{"formula": "TaSiC2", "sg": "P3m1, #156", "xc": "PET-OMat-S (machine-learned potential)", "lowest optical phonon frequency at Γ (imaginary shown as negative) [1/cm]": 131.7}
{"formula": "NbS", "sg": "P-6m2", "case": "Ta substituting for Nb, 5.56% Ta", "xc": "r²SCAN", "a-axis length [Å]": 3.297, "lattice parameter c [Å]": 3.311, "average bond length at the dopant site (6 nearest neighbors) [Å]": 2.513, "relative change in volume per atom [%]": -0.076}
{"formula": "SrAg4Sb2", "sg": "R-3m, #166", "xc": "r²SCAN", "computed band gap [eV]": 0.0}
{"formula": "Zn3CdTe3Se", "sg": "R3m, #160", "xc": "Stillinger-Weber (force field)", "arithmetic mean of the Voigt and Reuss shear moduli [GPa]": 25.20, "E_Hill [GPa]": 66.21, "highest Γ-point phonon frequency of the simulation cell [1/cm]": 295.1, "ΔE_mix vs. P-43m Zn3CdTe4 and P-43m Zn3CdSe4 [meV/atom]": 10.92, "Poisson's ratio from the Hill-averaged bulk and shear moduli": 0.314, "vL (polycrystal) [km/s]": 4.047}
{"formula": "ilmenite-type MgGeO3(0001) surface", "case": "13.8 Å film", "xc": "r²SCAN", "remark": "doubtful: it includes the strain energy of another functional's geometry", "surface formation energy [J/m^2]": 1.1}
{"formula": "HfZrW4", "sg": "F-43m, #216", "xc": "SevenNet-0 (machine-learned potential)", "ΔHf [eV/atom]": -0.3}
{"formula": "YOI", "sg": "P4/nmm, #129", "case": "2D form, 2 layers", "xc": "vdW-DF-C09", "valence band maximum below the vacuum level [eV]": 6.3}
{"formula": "TiSiO4", "sg": "P2, #3", "xc": "LDA", "remark": "doubtful", "orientationally averaged effective hole mass (harmonic average) [m0]": 2.663}
{"formula": "AlGa2PAs2", "sg": "Imm2", "case": "(100) surface, 8.0 Å film", "xc": "HSE06@PBE", "valence band maximum below the vacuum level [eV]": 5.6}
{"formula": "PtTe", "sg": "R-3m, #166", "xc": "GGA-PBE", "a-axis length [Å]": 4.029, "lattice parameter c [Å]": 20.37, "lab value": "a = 3.961, c = 19.815 Å (ZrCl-type rhombohedral, 200 K, hexagonal setting, single crystal x-ray diffraction)"}
{"formula": "Pt3Ge2", "sg": "Cmcm, #63", "xc": "GGA-PBE", "a-axis length [Å]": 3.536, "unit cell dimension b [Å]": 12.27, "lattice parameter c [Å]": 7.645, "crystal density [g cm⁻³]": 14.63, "nearest-neighbor distance averaged over all atoms [Å]": 2.586, "minimum interatomic distance [Å]": 2.573}
{"formula": "GeSe", "case": "S substituting for Se in a sheet, 1 in 18", "xc": "HSE06", "conduction band minimum below the vacuum level [eV]": 3.2}